Simulation summary

Cs3Sb2I9 (P-3m1), on the r2SCAN+rVV10 structure; DD-r²SCANH with spin-orbit coupling; theoretical band gap 2.1 eV; vs experiment: band gap = 2.04 eV (2D layered, approximate)
half-Heusler GdPdBi; HSE06+D3; theoretical band gap 0.4 eV; vs experiment: band gap = 0.07 eV (polycrystal, thermal activation of resistivity above room temperature)